Calculated properties

We ran LDA on MgSiO3 in Pbcn (-3% biaxial strain in the (010) plane) and found that its longest distance from Mg to its first shell of neighbours is 2.249 Å and its strain normal to the (010) plane is 3.096 %.
We ran PBEsol on Nb3TaO8 in C222 (-1% biaxial strain in the (100) plane) and found that its energy relative to the unstrained cell is 2.128 meV/atom and its mean in-plane stress, positive in tension is -2.649 GPa.
When Fe3GaO6 in R3, no. 146 (+0.5% (0001) biaxial strain) is calculated with PBE, the largest spin moment on one atom is 3.790 μB, the energy relative to the unstrained cell is 0.443 meV/atom and the mean in-plane stress, positive in tension is 1.670 GPa.
When CoPtFe in I4mm, no. 107 is calculated with PET-OMat-S (machine-learned potential), the lowest optical phonon at the zone centre (negative if imaginary) is 115.3 cm⁻¹.
We ran LDA on Sn2CS in P63/mmc, no. 194 (remark: doubtful) and found that its density of states within about 0.2 eV of the Fermi level is 0.327 states/eV per atom.
We ran LDA (VWN) on TiPBr in P-6m2, no. 187 (-0.75% (0001) biaxial strain) (remark: doubtful: the gap is so narrow that the bands may be crossed or inverted) and found that its calculated smallest direct gap is 0.248 eV.
When BaTiO3 (Pm-3m) is measured, the band gap is 3.41 eV (thermal gap from high-temperature equilibrium conductivity (above 600 C), conductivity minimum vs PO2). When cubic barium titanium oxide in Pm-3m, no. 221 is calculated with HSE06, the calculated smallest direct gap is 3.234 eV.
When La2ScAlO6 in I4/m (+3% biaxial strain in the (001) plane) is calculated with MACE-MPA-0 (machine-learned potential), the energy relative to the unstrained cell is 18.60 meV/atom and the mean in-plane stress, positive in tension is 7.651 GPa.
We ran PET-MAD-S 1.6 (machine-learned potential) on ScIn2YN4 in P3m1 (remark: without LO-TO splitting) and found that its highest zone-center phonon frequency is 632 cm-1.
When an isolated sheet of CoCl2 (cobalt dichloride) (uniaxial strain εxx = +0.75%, x ∥ shortest lattice vector) is calculated with PW91, the ionization energy is 6.29 eV.
Experiment gives CaMn2O4 (orthorhombic, Pbcm) an ordered moment of 3.6 μB (for Mn, 4.2 K). When CaMn2O4 in C2/c, no. 15 is calculated with PBE, the largest spin moment on one atom is 3.362 μB.
When FePtNi2 in C2/m, no. 12 is calculated with PBEsol, the net magnetic moment is 1.12 μB/atom.
When InGaPAs in C2 (C2 order) is calculated with GFN1-xTB (tight binding), the volume is 24.4 Å³/atom.
When half-Heusler yttrium platinum antimonide (-2% (001) biaxial strain) is calculated with PET-OMat-S (machine-learned potential), the energy relative to the unstrained cell is 10.72 meV/atom and the mean in-plane stress, positive in tension is -3.661 GPa.
When Sr4RuMnO8 in Cmmm is calculated with r²SCAN, the net magnetic moment is 0.07 μB/atom.
When unstrained WSe2 (P63/mmc) is measured, the highest zone-centre phonon is 310 cm⁻¹ (resonant Raman scattering). When 2H-tungsten(IV) selenide in P63/mmc, no. 194 ((0001) plane strained biaxially by +1%, remaining dimensions unchanged) is calculated with PBE+D3(BJ) (remark: without LO-TO splitting), the highest zone-center phonon frequency is 302 cm-1.
When Au3Pb in Pmmn, no. 59 is calculated with r²SCAN, the volume is 21.3 Å³/atom.
We ran rev-vdW-DF2 on NbW2 in Fmmm and found that its density of states within about 0.2 eV of the Fermi level is 0.453 states/eV per atom and its mean Fermi velocity is 8.164 10⁵ m/s.
When ZnSnO3 (zinc tin trioxide) in C2/m, no. 12 is calculated with PBE, the shortest distance from O to its first shell of neighbours is 1.939 Å and the longest distance from O to its first shell of neighbours is 2.225 Å.
Measurements on unstrained AlAs (zinc blende, F-43m) find a smallest direct gap of 3.03 eV (300 K). When wurtzite AlAs in P63mc (on the lattice of GaAs) is calculated with revTPSS, the calculated smallest direct gap is 1.990 eV.
We ran r²SCAN on CaSrTi2O6 in Pmm2, no. 25 (+1.5% strain applied along the [100] axis) and found that its energy relative to the unstrained cell is 2.092 meV/atom and its uniaxial stress, positive in tension is 3.780 GPa.
When ordered InSe0.75S0.25 in R3m, no. 160 (at 4 GPa) is calculated with PBE+D3(BJ), the change in volume is -9.440 %.
Experimentally, unstrained NiFe (alloy, Fm-3m) has an ordered moment of 2.6 μB (for Fe, neutron diffuse scattering). When NiFe in R-3m (+1.5% biaxial strain in the (0001) plane) is calculated with PBE, the density of states within about 0.2 eV of the Fermi level is 0.986 states/eV per atom, the mean Fermi velocity is 3.274 10⁵ m/s, the spin polarisation near the Fermi level is -66.15 %, the largest spin moment on one atom is 2.611 μB and the mean in-plane stress, positive in tension is 5.064 GPa.
We ran r²SCAN on an isolated sheet of MoTe2 (molybdenum(IV) telluride) (isotropic in-plane strain of +1%) and found that its lowest optical phonon at the zone centre (negative if imaginary) is 116.6 cm⁻¹.